DFT results

Task: estimate the HSE06+D3(BJ) result for Sb4Se3 in Pnma (pressure: 1 GPa).
Answer: calculated band gap 1.52 eV

Task: estimate the DFT-PBEsol result for Lu2ZrN3 in P-3m1 (in the Y2ZrN3 lattice).
Answer: calculated band gap 0.00 eV

Q: What does DFT-PBEsol give for Ti2O (dititanium oxide) in Cmcm?
A: The calculated band gap is 0.00 eV.

Q: What does hybrid DFT (HSE06) give for Hf2ZrS6 in Cm (+1% [100] uniaxial strain)?
A: The calculated band gap is 1.82 eV.

Task: estimate the DFT (LDA) result for FeCuN in P4/nmm (pressure: 8 GPa).
Answer: calculated band gap 0.00 eV

Task: estimate the hybrid DFT (HSE06) result for Y2AlInCl8 in P-1.
Answer: calculated band gap 3.33 eV

Task: estimate the revTPSS result for CaAgP in P63/mmc.
Answer: calculated band gap 0.16 eV

Task: estimate the HSE06+D3 result for P (phosphorus) in R-3m.
Answer: calculated band gap 3.74 eV
Experimentally, P (black phosphorus (orthorhombic), Cmce) has a band gap of 0.33 eV (4.4 K, scanning tunneling spectroscopy).

Task: estimate the DFT-PBEsol result for Pb3SSe2 in C2/c.
Answer: calculated band gap 0.18 eV

Task: estimate the r2SCANh+SOC result for CaY2O4 in Cmcm.
Answer: calculated band gap 4.54 eV

Q: What does M08-HX give for GaAlSb2 in P3m1?
A: The calculated band gap is 3.16 eV.

Task: estimate the GW (G0W0@r2SCAN) result for BeO in P42/mnm.
Answer: calculated band gap 10.34 eV
In the lab, BeO (wurtzite, P63mc) shows a band gap of 10.6 eV.

Q: What does DFT-PBEsol give for V4Mo in R-3m (pressure: 8 GPa)?
A: The calculated band gap is 0.00 eV.

Task: estimate the hybrid DFT (HSE06) result for SrAl in P6_3/mmc.
Answer: calculated band gap 0.00 eV

Q: What does hybrid DFT (HSE06) give for Nb2O5 (niobium pentoxide) in C2/m (-0.8% [100] uniaxial strain)?
A: The calculated band gap is 3.99 eV.
Experimentally, Nb2O5 (phase not stated) has a band gap of 3.4 eV (n-type).

Task: estimate the HISS result for NiIrCo2 in F222 (remark: doubtful: the cell isn't fully relaxed).
Answer: calculated band gap 0.00 eV

Q: What does rVV10 give for V3S3SeTe2 in Cm?
A: The calculated band gap is 0.00 eV.

Task: estimate the GW (G0W0@HSE06) result for In2GaN3 in P-3m1 (-0.75% uniaxial strain along [0001]).
Answer: calculated band gap 1.56 eV

Task: estimate the r2SCAN+SOC result for HfZrAg in I4mm.
Answer: calculated band gap 0.00 eV

Q: What does M06-SX give for ZrMoSe2Te2 in P2/m?
A: The calculated band gap is 0.00 eV.

Task: estimate the r2SCAN+SOC result for TlTeS in P1 (+1.5% (001) biaxial strain).
Answer: calculated band gap 1.03 eV

Task: estimate the hybrid DFT (HSE06) result for Sr5MgS6 in C2/m.
Answer: calculated band gap 3.53 eV

Task: estimate the HSEsol result for Hf2N2S in P-3m1 (at 4 GPa).
Answer: calculated band gap 1.64 eV

Task: estimate the HSE12s result for WRuNi2 in I-4m2.
Answer: calculated band gap 0.00 eV

Q: What does DFT (r2SCAN) give for Bi2O2Se (bismuth oxyselenide) in I4/mmm (+1.5% strain along [001], no Poisson relaxation)?
A: The calculated band gap is 0.83 eV.

Task: estimate the rSCAN result for KGaH2 in Cmcm.
Answer: calculated band gap 1.42 eV

Task: estimate the hybrid DFT (HSE06) result for L12 Pt3Cd.
Answer: calculated band gap 0.00 eV

Task: estimate the r2SCAN+SOC result for Si3GeSn2 in I-4m2 (+2% (001) biaxial strain).
Answer: calculated band gap 0.18 eV

Q: What does hybrid DFT (HSE06) give for CuScSe2 in I-42d?
A: The calculated band gap is 2.16 eV.

Task: estimate the PBEsol+DMFT result for NiPSe3 (nickel phosphorus triselenide) in C2/m (remark: not the ground state).
Answer: calculated band gap 1.64 eV
In experiments on it, the optical gap is 1.2 eV.

Q: What does AK13 give for BeAg2SnS4 in I-4?
A: The calculated band gap is 1.93 eV.

Q: What does HISS give for Hg2Cd2S3Te in R3m?
A: The calculated band gap is 0.22 eV.